Simulation summary

Within DFT (PBE), monoclinic InHgAsS<sub>3</sub> [Cc] is found to have a calculated E<sub>g</sub> of 0.9 eV. anti-Ruddlesden-Popper Sr<sub>4</sub>Sb<sub>2</sub>O was studied in mBJ, where its calculated E<sub>g</sub> equals 1.4 eV. Within DFT-LDA, tetragonal BaTiO<sub>3</sub> [I4/m] (+2% biaxial strain in the (001) plane) is found to have a calculated E<sub>g</sub> of 2.5 eV. In the lab, unstrained BaTiO3 (tetragonal perovskite) shows a band gap of 3.2 eV (approximate value). PbZnSe2 [P-6m2] was studied in DFT-LDA, where its calculated E<sub>g</sub> equals 0.3 eV. Within r2SCAN meta-GGA, orthorhombic ordered Sn<sub>0.4</sub>Si<sub>0.1</sub>Ge<sub>0.5</sub> [Imm2] (+3% uniaxial strain along [010]) is found to have a calculated E<sub>g</sub> of 0.0 eV. Within HSE06@PBE, rhombohedral ordered In<sub>1.5</sub>Al<sub>0.5</sub>O<sub>3</sub> [R3] (-0.8% biaxial strain in the (0001) plane) is found to have a calculated E<sub>g</sub> of 3.6 eV. Within DFT (PBE), a sheet of TiSnS2Se2 (+3% biaxial strain in its plane) is found to have a calculated E<sub>g</sub> of 0.0 eV. α-WSi<sub>2</sub> (-1% uniaxial strain along [001]) was studied in LDA (VWN), where its calculated E<sub>g</sub> equals 0.0 eV. Experimentally, WSi2 (hexagonal, P6222) has a band gap of 0.4 eV (film, resistivity vs temperature). Ti3B2Si [P63/mmc] (+1.6% biaxial strain in the (0001) plane) was studied in DFT (PBE), where its calculated E<sub>g</sub> equals 0.0 eV. Within GLLB-SC, orthorhombic GeSi<sub>2</sub>O<sub>6</sub> [C222] is found to have a calculated E<sub>g</sub> of 8.3 eV. Within r2SCAN meta-GGA, BiVO4 [P4/nbm] (+0.8% uniaxial strain along [100]) is found to have a calculated E<sub>g</sub> of 1.7 eV. Within HSE06 hybrid DFT, cubic K<sub>2</sub>SnCl<sub>6</sub> [Fm-3m] (+1.2% uniaxial strain along [110]) is found to have a calculated E<sub>g</sub> of 3.6 eV. trigonal Al<sub>3</sub>PAsSb [P3m1] was studied in PBE0, where its calculated E<sub>g</sub> equals 1.8 eV. A two-dimensional structure of CuO was studied in RPBE, where its calculated E<sub>g</sub> equals 0.0 eV. rhombohedral VTiCN [R3m] (+2% uniaxial strain along [1-100], other dimensions held) was studied in DFT (PBEsol), where its calculated E<sub>g</sub> equals 0.0 eV. A sheet of WS2 was studied in r2SCAN meta-GGA, where its calculated E<sub>g</sub> equals 1.9 eV. Within HSE06 hybrid DFT, GeBi2Sb2Te7 [P3m1] (remark: doubtful: the step to a band edge, which was taken from another method's bands, may not hold here) is found to have a calculated E<sub>g</sub> of 0.5 eV. Within DFT (PBE), trigonal NbMoCN [P3m1] (+1% uniaxial strain along [0001]) is found to have a calculated E<sub>g</sub> of 0.0 eV. α-PbO2-type GeO<sub>2</sub> was studied in DFT (PBEsol), where its calculated E<sub>g</sub> equals 1.9 eV. In the lab, GeO2 (amorphous) shows an optical gap of 5.63 eV. cubic KNaGeF<sub>6</sub> [F-43m] (-1% biaxial strain in the (001) plane) was studied in HSE06@PBE, where its calculated E<sub>g</sub> equals 8.1 eV. Within HSEsol, trigonal ordered Hf<sub>0.5</sub>Zr<sub>0.5</sub>S<sub>2</sub> [P-3m1] (+1.6% biaxial strain in the (0001) plane, other dimensions held) is found to have a calculated E<sub>g</sub> of 1.6 eV. Within DFT (PBEsol), a two-dimensional structure of InSbSeTe<sub>2</sub> (on the lattice of BiSbSeTe2) is found to have a calculated E<sub>g</sub> of 0.3 eV. Within HSE06 hybrid DFT, rhombohedral ordered Cd<sub>0.5</sub>Zn<sub>0.5</sub>O [R3m] (on the lattice of MgZnO2) is found to have a calculated E<sub>g</sub> of 1.0 eV. zinc-blende GaP [F-43m] (+2.4% biaxial strain in the (001) plane) was studied in HSE06@PBE, where its calculated E<sub>g</sub> equals 1.9 eV. Experimentally, unstrained GaP (F-43m) has a band gap of 2.24 eV (300 K). Within GW (G₀W₀@PBE), orthorhombic ordered Ga<sub>0.25</sub>Al<sub>0.75</sub>As [Amm2] (+2.4% biaxial strain in the (100) plane) is found to have a calculated E<sub>g</sub> of 1.6 eV. Experimentally, unstrained Ga0.25Al0.75As (alloy, F-43m) has a band gap of 2.0 eV (300 K, indirect, Schottky barrier photoresponse). Within DFT-LDA, hexagonal ordered W<sub>0.8</sub>Mo<sub>0.2</sub>N [P-6m2] (+1.6% biaxial strain in the (0001) plane) is found to have a calculated E<sub>g</sub> of 0.0 eV. Within HSE06@PBE, tetragonal Li<sub>2</sub>CdSiS<sub>4</sub> [I-4] (-3% uniaxial strain along [001]) is found to have a calculated E<sub>g</sub> of 4.2 eV. Measurements on unstrained Li2CdSiS4 (Pmn21) find a band gap of 3.76 eV. Within DFT (PBEsol), monoclinic Nb<sub>3</sub>Si<sub>5</sub>C<sub>4</sub>Ge<sub>4</sub> [Pm] is found to have a calculated E<sub>g</sub> of 0.0 eV. Within DFT (PBE), cubic Ti<sub>4</sub>Co<sub>7</sub>Ge<sub>6</sub> [Im-3m] (at 6 GPa) is found to have a calculated E<sub>g</sub> of 0.0 eV. Within AM05, a two-dimensional structure of BiScSeTe<sub>2</sub> (remark: doubtful: the k-points may have missed a band edge, or a crossing of bands) is found to have a calculated E<sub>g</sub> of 0.7 eV. Li2CoTiO4 [P-1] was studied in HSE06 hybrid DFT, where its calculated E<sub>g</sub> equals 2.7 eV. A two-dimensional structure of VSe<sub>2</sub> (+0.5% biaxial strain in its plane) was studied in HSE06 hybrid DFT (remark: not the ground state), where its calculated E<sub>g</sub> equals 0.0 eV.